First-principles data

Calculations on a 2D sheet of orthorhombic CrSeI (space group #59) (1L) with r²SCAN+rVV10+SOC yield a magnetization M of 1.00 μB per atom.

Calculations on Al_{In} (next to 3 Co and 3 Cu) in trigonal CoCuIn₃ (space group #156) (sublattice concentration 1/18) with SG4 yield a substitution energy of -0.54 eV.

Calculations on Pb_{Ga} in tetragonal Hf₂TiGa₂ (space group #127) (sublattice concentration 1/12) with MS1 (remark: doubtful: it includes the strain energy of another functional's geometry) yield a substitution energy of 1.28 eV.

Calculations on TaPtNiCu (space group I-4m2) with EAM (force field) yield a bulk modulus B of 199 GPa.

Calculations on Zr_{Nb} in tetragonal CaNb₂Ru₃ (space group #123) (sublattice concentration 1/8) with OFR2 yield a density of states N(E) averaged over approximately EF ± 0.4 eV of 0.492 states/eV per atom.

Calculations on Ba2ZrTaO6 (space group Fm-3m) with HSE yield a formation energy of -3.17 eV/atom.

Calculations on tetragonal TiAg₂Al (110) (space group #123) (6.3 Å thin film) with GGA-PBEsol (remark: doubtful) yield a density of states N(E) averaged over approximately EF ± 0.2 eV of 0.822 states/eV per atom.

Calculations on a (110) film of LaNi3Zn2 (about 12 Å thick (on the ordered crystal's own axes), with Pt for the outermost Ni) with HSE12 yield a work function Φ of 3.82 eV.

With GGA-PBEsol, we obtain for tetragonal BaAu₂Si (space group #141) a minimum optical phonon frequency ω_min at the Γ point (imaginary modes negative) of 25.94 cm-1.

With r²SCAN, we obtain for neutral V_{Ti} in tetragonal Mg₂TiRh₄In (space group #123) (supercell of 32 atoms) a density of states N(E) averaged over approximately EF ± 0.4 eV of 0.384 states/eV per atom.

Calculations on monoclinic MgCdZn₂Se₄ (space group #8) with r²SCAN yield a mean atomic volume of 25.0 Å^3/atom.

With r²SCAN, we obtain for orthorhombic NbWB (001) (space group #63) (6.3 Å thin film) a γ_surf of 3.72 J/m2.

With HSE, we obtain for hexagonal Y₅NiPb₃ (space group #193) a density of states N(E) averaged over approximately EF ± 0.4 eV of 0.528 states/eV per atom.

Calculations on cubic Mn₄GeS₈ (001) (space group #216) (13.9 Å thin film) with r²SCAN yield a magnetization M of 1.20 μB per atom.

Calculations on tetragonal CaAg₂GeSi (100) (space group #107) (8.5 Å thin film) with HSE (remark: doubtful) yield a density of states N(E) averaged over approximately EF ± 0.2 eV of 0.287 states/eV per atom.

Calculations on monoclinic InGaAl₈As₄Sb₆ (space group #6) with revTPSS yield a median optical transition energy of 3.777 eV.

Calculations on Cr_{Te} (3-fold site) in beta-As₂Te₃ (space group #166) (sublattice concentration 1/21) with SOGGA (remark: doubtful: the moment doesn't fit the electron count, so bands are partly filled on this k-mesh) yield a total magnetization of the cell of 3.193 Bohr magnetons and a max. atomic spin moment ms of 3.156 Bohr magnetons.

Calculations on a neutral In vacancy in PdAu3Cu2In3 (space group P-62m) (27-atom cell) with r²SCAN yield a mean outward displacement of first-shell atoms from the defect site of -0.103 Å and a largest atomic shift in the host crystal of 0.272 Å.

With r²SCAN+D3(BJ), we obtain for a 2D sheet of monoclinic WMo₂Se₆ (space group #8) (1L) an average nearest-neighbor distance of 2.527 Å, a thickness d from the bottommost to the topmost atom of 3.325 Å, an a of 3.304 Å and a cell parameter along the b axis of 17.17 Å.

With PET-MAD-S 1.6 (machine-learned potential), we obtain for monoclinic Sn₅CdTe₅Se (space group #8) a G_VRH of 10.92 GPa, an aggregate Young's modulus Y (VRH) of 29.01 GPa, a frequency of the highest optical mode at Γ in the computed cell of 140.4 cm-1, a VRH Poisson's ratio of 0.328, a polycrystalline P-wave velocity of 2.618 km s⁻¹ and a transverse wave speed cT in a polycrystalline solid of 1.325 km s⁻¹.

With r²SCAN, we obtain for C_{N} (site 1 of 8) in trigonal ScInAl₂N₄ (space group #156) (sublattice concentration 1/32) an a of 3.306 Å, a lattice parameter c of 21.46 Å, a mean dopant-site bond length (CN = 4) of 2.069 Å and an atomic volume change ΔΩ/Ω0 of 0.291 %.

Calculations on Ge_{P} in B8 AlP (sublattice concentration 1/24) with HSE yield a density of states N(E) averaged over approximately EF ± 0.4 eV of 0.132 states/eV per atom.

With GGA-PBEsol, we obtain for monoclinic Sc₃SbSe₂ (010) (space group #15) (17.6 Å thin film) a γ_surf of 0.94 J/m2.

Calculations on rhombohedral SrSnO₃ (11-20) (space group #167) (8.6 Å thin film) with HISS yield an ionisation energy of 7.77 eV. When SrSnO3 (Pnma) is measured, the ionisation energy is 7.923 eV (film, 11 nm, in situ UPS).